With PET-OMat-S (machine-learned potential), we obtain for CuAlSiSe4 [I-4] an average volume per atom of 23.3 Å3/atom.
With PET-OMAD-S+D3(BJ) (machine-learned potential), we obtain for LiAlI4 [I-4] an average volume per atom of 34.1 Å3/atom.
Calculations on β-Ga2Se3 [Cc, No. 9] with OFR2 yield an average volume per atom of 24.3 Å3/atom. In the lab, it shows a volume of 24.56 Å³/atom (diffraction).
With r2SCAN meta-GGA, we obtain for Cr2Co [Fd-3m] an average volume per atom of 11.1 Å3/atom.
With DFT (PBEsol), we obtain for InAl4N2P3 [R3m, No. 160] (+2% biaxial strain in the (10-10) plane) an average volume per atom of 17.6 Å3/atom.
Calculations on BaIn2 [Imma, No. 74] (+1.5% biaxial strain in the (001) plane) with MACE-MPA-0 (machine-learned potential) yield an average volume per atom of 33.5 Å3/atom.
Calculations on InSeF [C2/m, No. 12] with SevenNet-l3i5+D3(BJ) (machine-learned potential) yield an average volume per atom of 21.1 Å3/atom.
Calculations on TiCo2Al2 [I4/mmm, No. 139] (at 4 GPa) with MACE-MPA-0 (machine-learned potential) (remark: doubtful: it relaxed to a cell whose proportions differ from the given one's by over 8%) yield an average volume per atom of 13.2 Å3/atom.
Calculations on MgCdSi2SbAs3 [P1, No. 1] with r2SCAN meta-GGA yield an average volume per atom of 25.2 Å3/atom.
With DFT (PBEsol), we obtain for Pb7Si [R3m, No. 160] an average volume per atom of 38.2 Å3/atom.
Calculations on Be3ZnO4 [I-42m, No. 121] with DFT-LDA yield an average volume per atom of 7.7 Å3/atom.
Calculations on BeHg3Te2S2 [Cmm2, No. 35] with HISS+SOC yield an average volume per atom of 26.3 Å3/atom.
Calculations on WFe [Cmmm, No. 65] with DFT (PBEsol) yield an average volume per atom of 12.9 Å3/atom.
Calculations on Al4CO4 [Cmc21, No. 36] (-0.5% biaxial strain in the (001) plane) with PET-OMAD-S+D3(BJ) (machine-learned potential) yield an average volume per atom of 12.2 Å3/atom. When unstrained Al4CO4 (Cmc21) is measured, the volume is 12.46 Å³/atom (diffraction).
With optB88-vdW, we obtain for MgO2 [Pa-3] an average volume per atom of 9.6 Å3/atom.
Calculations on D03-ordered Fe3Al with HSE06 hybrid DFT yield an average volume per atom of 12.7 Å3/atom.